D019 WCo3 (P63/mmc) (-0.8% biaxial strain in the (10-10) plane) was studied in PET-OMat-S (machine-learned potential), where its volume per atom equals 11.4 Å³ per atom. In the lab, unstrained WCo3 (P63/mmc) shows a volume of 11.69 Å³/atom (diffraction).
Within optPBE-vdW, tetragonal ZnAl₂GeN₄ (I4̄2m) is found to have a compression modulus of 178 GPa.
cubic perovskite BaNbO₃ (pressurized to 3 GPa) was studied in r²SCAN, where its unit-cell parameter a equals 4.078 Å, its crystallographic density Dx equals 6.812 g/cm^3, its average distance from each atom to its closest neighbor equals 2.208 Å, its shortest Ba–X distance (X in the first shell) equals 2.884 Å, its d_max from Ba to its first coordination shell equals 2.884 Å and its volumetric strain equals -1.558 %. As measured, BaNbO3 (perovskite, Pm-3m) at ambient pressure has a = 4.093 Å (second of two samples, powder diffraction).
trigonal In₅AlP₄Sb₂ (P3m1) was studied in r²SCANh, where its calculated lowest direct band-gap energy E_dir equals 0.180 eV.
Within r²SCAN+rVV10, wurtzite BeO (-1.2% uniaxial strain parallel to [11̄00]) is found to have a calculated band gap of 8.56 eV. Experiment gives unstrained BeO (P63mc) a band gap of 10.6 eV.
hexagonal FeN₃O₃Br (P6₃mc) was studied in r²SCAN+D3(BJ) (remark: doubtful), where its mh* (harmonic average over directions) equals 4.083 m_0.
Li3PSe4 (Pmn21) was studied in r²SCAN, where its volume per atom equals 23.2 Å³ per atom.
Within DD-r²SCANH, C6F4I2 (P21/c) (+2% biaxial strain in the (001) plane) is found to have a calculated band gap of 5.58 eV.
Within HSE06, Ca2Ni2Cu (Immm) is found to have a N(E) within ~0.2 eV of EF of 0.305 states/eV per atom.
Within HSE06, orthorhombic AlNb₂Mo (Immm) is found to have a N(E) within ~0.2 eV of EF of 0.545 states/eV per atom and a Fermi velocity averaged over the Fermi surface of 4.235 10⁵ m/s.
monoclinic C₄H₅N₂O₃P (P2₁/c) was studied in AK13, where its calculated lowest direct band-gap energy E_dir equals 3.255 eV.
Within HSE06+D3(BJ), Hf2N2BrI (Pmm2) is found to have a volume per atom of 21.4 Å³ per atom.
Within GW (G0W0 from r²SCAN), AgAu3In4O8 (R-3m) is found to have a calculated band gap of 1.44 eV.
Within HSE06+D3, CO₂ phase III is found to have a length of lattice vector c of 6.562 Å, a crystallographic density Dx of 1.605 g/cm^3, an average distance from each atom to its closest neighbor of 1.162 Å, a shortest C–X distance (X in the first shell) of 1.162 Å and a d_max from C to its first coordination shell of 1.162 Å. When CO2 (cubic, Pa-3) is measured, the density is 1.56 g/cm³ (194 K).
Within PBEsol, trigonal AlB₂P₂Sb (P3m1) is found to have a calculated lowest direct band-gap energy E_dir of 0.565 eV.
tetragonal Ta₅W₄Mo (P4/mmm) (+3% uniaxial strain parallel to [110]) was studied in TASK, where its calculated band gap equals 0.00 eV.
ZrTi4Co (P4/mmm) was studied in r²SCAN+rVV10, where its formation enthalpy equals -0.10 eV atom⁻¹.
monoclinic KLiPb₂S₃ (Cm) was studied in PET-MAD-S 1.6 (machine-learned potential) (remark: without LO-TO splitting), where its highest optical phonon frequency at Γ equals 389 cm⁻¹.
Within r²SCAN, CaIrO3-type Al₂O₃ is found to have a mh* (harmonic average over directions) of 1.040 m_0.
rhombohedral In₄Al₃P₄As₃ (R3m) (pressurized to 0.5 GPa) was studied in MACE-MPA-0 (machine-learned potential), where its volume per atom equals 24.9 Å³ per atom.
NbCoSn (P-62m) was studied in PET-OMat-S (machine-learned potential), where its arithmetic mean of the Voigt and Reuss shear moduli equals 41.17 GPa, its VRH Young's modulus equals 113.8 GPa, its elastic tensor component C11 equals 203.6 GPa, its elastic tensor component C12 equals 160.8 GPa, its elastic tensor component C13 equals 132.8 GPa and its elastic tensor component C33 equals 190.2 GPa.
Within PET-OMat-S (machine-learned potential), orthorhombic Ti₅VRhNi (Pmm2) is found to have a compression modulus of 147 GPa.
Within PBEsol, β-WC is found to have a compression modulus of 392 GPa. As measured, WC (P-6m2) has a bulk modulus of 397 GPa (powder, synchrotron XRD in a diamond anvil cell).
AgCNSe (Pnnm) (+2.4% biaxial strain in the (010) plane, other dimensions held) was studied in HSE06, where its calculated band gap equals 3.05 eV.
Within DD-RSH-CAM, rhombohedral ScWN₃ (R3c) (at the lattice parameters of YWN₃) is found to have a calculated lowest direct band-gap energy E_dir of 2.283 eV.
orthorhombic VAu₂ (Immm) was studied in PBEsol (remark: not the ground state), where its N(E) within ~0.2 eV of EF equals 1.090 states/eV per atom, its Fermi velocity averaged over the Fermi surface equals 2.232 10⁵ m/s, its spin polarization around the Fermi energy equals 70.08 %, its arithmetic mean of the Voigt and Reuss shear moduli equals 48.90 GPa, its VRH Young's modulus equals 134.0 GPa and its maximum spin magnetic moment on a single atom equals 1.552 μ_B.
Ag3TlTiS4 (P-43m) was studied in BLYP, where its elastic tensor component C44 equals 5.59 GPa, its Poisson's ratio νH in the Hill approximation equals 0.365, its polycrystalline longitudinal sound velocity equals 2.913 km s⁻¹, its polycrystalline transverse sound velocity equals 1.345 km s⁻¹ and its elastic Debye temperature θD equals 146.2 K.
monoclinic Rb₄Te₃Se (Pm) (under biaxial strain of +3% in the (001) plane) was studied in HSE06, where its electron effective mass equals 0.65 m_0.
Within PBEsol, orthorhombic PdSn₄ (Ccce) (+1% uniaxial strain parallel to [100]) is found to have an E_strain of 0.736 meV atom⁻¹ and a uniaxial normal stress (compression negative) of 0.941 GPa.
tetragonal Fe₅PtCoNi₃ (P4mm) (under biaxial strain of +0.8% in the (001) plane) was studied in r²SCAN, where its N(E) within ~0.2 eV of EF equals 0.648 states/eV per atom, its spin polarization around the Fermi energy equals -63.13 % and its maximum spin magnetic moment on a single atom equals 3.184 μ_B.
Within PBEsol, tetragonal ZnGaAlS₄ (I4̄) (pressurized to 2 GPa) is found to have an electron effective mass of 0.32 m_0.
Within SevenNet-0 (machine-learned potential), IrCo3Si8 (Cmmm) is found to have an arithmetic mean of the Voigt and Reuss shear moduli of 14.91 GPa, a VRH Young's modulus of 43.41 GPa, a Poisson's ratio νH in the Hill approximation of 0.455, a polycrystalline longitudinal sound velocity of 5.498 km s⁻¹, a polycrystalline transverse sound velocity of 1.573 km s⁻¹ and an elastic Debye temperature θD of 223.6 K.